First-principles data

As measured, Eu (Im-3m) has a shear modulus of 7.9 GPa (CRC handbook value) and a Young's modulus of 18.2 GPa (CRC handbook value). r²SCAN gives Eu (europium) [#67] a shear elastic modulus of 10 GPa and a Young's modulus E of 25 GPa.

r²SCAN gives LiCo2Ge [Fm-3m] a largest site-resolved magnetic moment of 0.60 Bohr magnetons, a spontaneous magnetization of 0.00 T, an absolute spin polarisation at the Fermi level of 0.00 % and an E(lowest non-FM order) − E(FM) of -6 meV per magnetic atom.

In the lab, InSe (P63/mmc) shows a band gap of 1.34 eV (as the energy of the lowest free exciton, at 17 K, by optical absorption, on a single crystal). r²SCAN predicts that β-indium(II) selenide has a theoretical electronic band gap of 0.95 eV.

r2SCAN+rVV10 predicts that the (101) surface of BaSrBi3 [Pnna] has a surface energy σ of 0.50 J/m2.

r²SCAN predicts that V<sub>5</sub>GaC<sub>2</sub> [#71] has a bulk elastic modulus of 230 GPa.

r²SCAN gives Bi<sub>7</sub>CuV<sub>8</sub>O<sub>32</sub> [#1] a shear elastic modulus of 34 GPa and a Young's modulus E of 88 GPa.

HSE gives YInTe3 [R3m] a theoretical lowest direct bandgap of 1.03 eV and a theoretical band gap with SOC of 0.72 eV.

r²SCAN gives Ti<sub>2</sub>Pd<sub>9</sub>Bi [#123] an average volume per atom of 15.6 Å^3/atom.

the study of doping limits (r2SCAN, against HSE06's band edges) predicts that cubic double perovskite Ba<sub>2</sub>ScTaO<sub>6</sub> has an n-type doping limit below the CBM of -0.01 eV and a p-type doping limit above the VBM of 0.84 eV.

r²SCAN predicts that V<sub>4</sub>GaAlN<sub>2</sub> (10-10) [#187] has a surface energy σ of 1.73 J/m2.

HSE gives Ba<sub>4</sub>Mo<sub>3</sub>O<sub>10</sub> [#139] a formation energy per atom of -2.46 eV atom⁻¹.

r2SCAN+rVV10 gives LiMn<sub>2</sub>I<sub>6</sub> [#162] a formation energy per atom of -0.83 eV atom⁻¹.

In experiments on ZrC (Fm-3m), the shear modulus is 173 GPa (298 K) and the Young's modulus is 380 GPa (face-centred cubic, 293 K). r²SCAN predicts that B1 zirconium(IV) carbide has a shear elastic modulus of 172 GPa and a Young's modulus E of 413 GPa.

r²SCAN gives Mo<sub>2</sub>AlGe<sub>3</sub> (11-21) [#153] a surface energy σ of 1.95 J/m2.

r2SCAN+U gives ZnMnO<sub>3</sub> [#148] a magnetic moment per atom of 0.60 Bohr magnetons per atom.

r²SCAN gives Sr<sub>6</sub>ScGa(BO<sub>3</sub>)<sub>6</sub> [#148] a formation energy per atom of -3.04 eV atom⁻¹.

the study of adsorption in the RPA (on RPBE's orbitals and structures) predicts that Pt<sub>4</sub>Ag (0001) [#166] (sites: 2) has a RPA site energy difference for adsorbed H (atop minus most favorable other site) of 0.01 eV and an E<sub>top</sub> − E<sub>other</sub> for CO (RPA, most favorable other site) of -0.08 eV.

r²SCAN gives the (0001) face of geikielite (magnesium titanium trioxide) a semilocal IP of 6.04 eV and a semilocal EA of 1.99 eV.

r²SCAN gives AsS<sub>2</sub> [#12] a theoretical lowest direct bandgap of 1.65 eV.

band alignment in G0W0 (on r2SCAN's bands) predicts that BiScTeO<sub>6</sub> (11-20) [#163] (against: Si) has an E<sub>vac</sub> − E<sub>VBM</sub> at the G0W0 level of 7.79 eV, an EA (G0W0) of 3.70 eV, an electron injection barrier from Si (G0W0) of 0.91 eV, an E<sub>v</sub>(Si) − E<sub>v</sub> at the G_0W_0 level of 1.86 eV and a G₀W₀ limiting barrier height for carriers from silicon of 0.91 eV.

Experiment gives Gd2Mo3O12 (phase not stated) a density of 4.58 g/cm³ (single crystal). r²SCAN predicts that Gd2Mo3O12 [P-421m] has a mass per unit volume of 4.47 g/cc, a formation energy with respect to competing phases of 10 meV/atom and an atomisation energy per atom of 6.16 eV atom⁻¹.

HSE gives CsCuPtSe5 [P21/m] a theoretical electronic band gap of 1.96 eV.

r2SCAN+rVV10 gives LiPdSn<sub>4</sub> [#140] an average volume per atom of 21.6 Å^3/atom.

the study of doping limits (r2SCAN, against HSE06's band edges) predicts that CuHg2BS4 [I-4] has an n-type doping limit below the CBM of 0.469 eV and a p-type doping limit above the VBM of 0.12 eV.